Compound & Symmetry & System & Theory & Remark & Result & experiment \\
\hline
TeF4 & P212121 & +1.5% shear strain between [001] and [010] & PBE+D3(BJ) & - & average nearest-neighbor distance 1.961 Å; minimum first-shell coordination distance d_min of Te 1.883 Å; maximum first-shell bond length around tellurium 2.215 Å & - \\
Chevrel phase InMo6S8 & - & (0001) biaxial strain, ε = -2.25% & r²SCAN & doubtful & density of electronic states g(E) within roughly 0.4 eV on either side of the Fermi level 0.493 states/eV per atom & - \\
zinc aluminum tin oxide Zn3Al2SnO8 & Cm & - & r²SCAN+D3(BJ) & doubtful: it includes the strain energy of another functional's geometry & formation energy from the elements -2.28 eV atom⁻¹ & - \\
zirconium(IV) carbide & R-3m & - & AM05 & - & density of electronic states g(E) within roughly 0.2 eV on either side of the Fermi level 0.532 states/eV per atom & - \\
Si5GeN8 & Cc & uniaxial [100] strain of -1.6% & PET-MAD-S 1.6 (machine-learned potential) & - & cell volume per atom 10.6 Å^3/atom & - \\
cubic VPbO3 & - & - & r²SCAN & - & cell volume per atom 11.7 Å^3/atom & VPbO3 (P4mm): volume 13.49 Å³/atom (293 K, diffraction) \\
PbSiN2 & P3m1 & - & PET-MAD-S 1.6 (machine-learned potential) & doubtful: it includes the strain energy of another functional's geometry & formation energy from the elements -0.21 eV atom⁻¹ & - \\
vanadium tin telluride VSnTe4 & P2/m & lattice parameters set to VPtTe4 values & GGA-PBE & doubtful: the run may have ended in a false, metastable or unconverged electronic or spin state & total magnetic moment per atom 0.00 Bohr magnetons per atom & - \\
rutile magnesium difluoride & - & (001) biaxial strain, ε = -2% & GGA-PBE & - & lowest Γ-point phonon frequency excluding acoustic modes (imaginary reported as negative) 78.03 cm⁻¹; mean clamped-ion dielectric constant 1.979; directionally averaged long-wavelength refractive index 1.407; optical birefringence (extraordinary minus ordinary) 0.015 & unstrained MgF2 (P42/mnm): refractive index 1.384 (middle of the visible, about 550 nm), size of the birefringence 0.012 (single crystal, green light, optically positive); unstrained MgF2 (rutile, P42/mnm): electronic permittivity 1.9 \\
trivanadium tetrasulfide & C2/m & ISPIN = 1 & r²SCAN+rVV10 & doubtful: it includes the strain energy of another functional's geometry & ΔE with respect to the FM-initialized state 224.2 meV per V atom & - \\
hafnium titanium vanadium nitride HfTiVN3 & P3m1 & (10-10) biaxial strain, ε = +1.6% & r²SCAN & doubtful & strain energy 8.369 meV per atom & - \\
Ba5Bi3 & P63/mcm & - & GGA-PBEsol & - & cell parameter a 10.17 Å; lattice constant c 7.778 Å; density ρ 6.259 g/cm3; average nearest-neighbor distance 3.543 Å; minimum first-shell coordination distance d_min of Bi 3.492 Å; maximum first-shell bond length around bismuth 4.496 Å & a = 10.13, c = 7.79 Å (Mn5Si3 type, X-ray diffraction), density 6.31 g/cm³ (Mn5Si3 type, X-ray diffraction) \\
Cd3BiPAs2 & P-6m2 & on the lattice of Mg3BiPAs2 & r²SCAN & - & average nearest-neighbor distance 2.609 Å; mean first-shell distance ⟨R⟩ for the Cd site 2.671 Å & - \\
CaAg4Bi2 intermetallic & R-3m & - & GGA-PBE & - & formation energy from the elements -0.19 eV atom⁻¹ & - \\
Cd2SeTe & R3m & - & SevenNet-0 (machine-learned potential) & - & cell volume per atom 33.1 Å^3/atom & - \\
TiBiFe2O6 & R3 & at 3 GPa & LAK & - & density of electronic states g(E) within roughly 0.2 eV on either side of the Fermi level 0.710 states/eV per atom; maximum local spin moment 3.859 μ_B & - \\